Simulation summary

DFT (PBEsol) gives the (11-20) face of Hg2SeTe (R3m) (9.1 Å film) a calculated smallest direct gap of 0.614 eV.

HSE06@PBE predicts that Ga4TeSe3 (P2/m) has a calculated smallest direct gap of 1.382 eV.

hybrid DFT (HSE06) predicts that the (010) surface of marcasite FeS2 (Pnnm) (13.5 Å film) (remark: doubtful) has a calculated smallest direct gap of 1.794 eV.

DFT (PBE) gives the (110) face of rutile TiO2 (9.7 Å film) a calculated smallest direct gap of 1.420 eV. As measured, bulk TiO2 (rutile, P42/mnm) has a smallest direct gap of 3.2 eV.

HSE06@PBE gives the (110) face of fluorite CdF2 (Fm-3m) (3.9 Å film) a calculated smallest direct gap of 5.300 eV. When bulk CdF2 (Fm-3m) is measured, the smallest direct gap is 8.4 eV.

DFT-LDA predicts that a freestanding sheet of BiSb3S3Te3 (Cm) (1 layer) has a calculated smallest direct gap of 1.042 eV.

hybrid DFT (HSE06) predicts that the (11-20) face of Al2PAs (P3m1) (7.9 Å film) has a calculated smallest direct gap of 2.453 eV.

hybrid DFT (HSE06) predicts that a freestanding sheet of BP (P63/mmc) (3 layers) has a calculated smallest direct gap of 0.554 eV. When BP (F-43m) is measured, the smallest direct gap is 4.25 eV (film, photo- and electroreflectance).

DFT (r2SCAN) predicts that the (11-20) face of PbSbAsO6 (P312) (7.8 Å film) has a calculated smallest direct gap of 2.904 eV.

HSEsol predicts that InGaPAs (P3m1) has a calculated smallest direct gap of 1.093 eV.

HSE06@PBE gives HfO2 (P21212) a calculated smallest direct gap of 5.678 eV. In experiments on HfO2 (phase not stated), the smallest direct gap is 5.9 eV.

hybrid DFT (HSE06) gives the (11-20) face of Pb2SSe (R-3m) (8.6 Å film) a calculated smallest direct gap of 1.960 eV. When bulk PbS0.5Se0.5 (alloy, Fm-3m) is measured, the band gap is 0.33 eV (300 K).

PBE0@PBE predicts that the (110) face of LiSi2N3 (Cmc21) (13.8 Å film) has a calculated smallest direct gap of 6.047 eV.

DFT (PBE) predicts that the (100) face of LiBeAs (P4/nmm) (9.4 Å film) has a calculated smallest direct gap of 1.404 eV.

HSE06@PBE predicts that the (10-10) face of Ga3AlIn2N6 (P31m) (4.9 Å film) has a calculated smallest direct gap of 1.867 eV.

HSE06@PBE gives a freestanding sheet of alpha-HgI2 (2 layers) a calculated smallest direct gap of 2.428 eV. In experiments on bulk HgI2 (tetragonal, P42/nmc), the band gap is 2.13 eV (300 K, direct).